Lu2Si2O7 (space group C2/m), Se substituting for O (site 3 of 3), 1 in 28 by DD-r²SCANH -> calculated largest spacing between adjacent energy levels near the Fermi level 6.581 eV, calculated E_LUMO − E_HOMO 6.581 eV [experiment: undoped Lu2Si2O7 (C2/m): optical gap 7.15 eV (10 K, exciton peak in synchrotron VUV luminescence excitation)]
CdPbSrO2Cl2 (space group Cm), neutral v(Cd), 28 atoms/cell by hybrid DFT (HSE06) -> calculated largest spacing between adjacent energy levels near the Fermi level 2.719 eV, calculated E_LUMO − E_HOMO 0.959 eV, cell spin magnetic moment 2 Bohr magnetons, largest single-site spin moment (m_max) 0.583 Bohr magnetons
zinc-blende SiSn by rSCAN -> calculated largest spacing between adjacent energy levels near the Fermi level 0.765 eV, calculated E_LUMO − E_HOMO 0.765 eV
AgCs2Cl3 (space group Pnma) by r²SCAN+D3(BJ) -> calculated largest spacing between adjacent energy levels near the Fermi level 3.525 eV, calculated E_LUMO − E_HOMO 3.525 eV
Pb4Mg2Se5I (space group P2/m), near configuration by DFT (r2SCAN) -> calculated largest spacing between adjacent energy levels near the Fermi level 0.255 eV, calculated E_LUMO − E_HOMO 0.000 eV
MgCd2HgTe4 (space group Pm), Cl substituting for Te (next to 1 Cd, 2 Hg and 1 Mg), 1 in 16 by AM05 -> calculated largest spacing between adjacent energy levels near the Fermi level 0.745 eV, calculated E_LUMO − E_HOMO 0.000 eV
hafnium germanate (HfGeO4) (space group I41/amd), Ga(Ge), 1 out of 8 by hybrid DFT (HSE06) -> calculated largest spacing between adjacent energy levels near the Fermi level 5.546 eV, calculated E_LUMO − E_HOMO 0.268 eV, cell spin magnetic moment 1 Bohr magnetons, largest single-site spin moment (m_max) 0.203 Bohr magnetons
Ti2ZrN2O3 (space group C2/m), P(N) (next to 4 Ti), 1 out of 12 by DFT (r2SCAN) -> calculated largest spacing between adjacent energy levels near the Fermi level 1.583 eV, calculated E_LUMO − E_HOMO 1.583 eV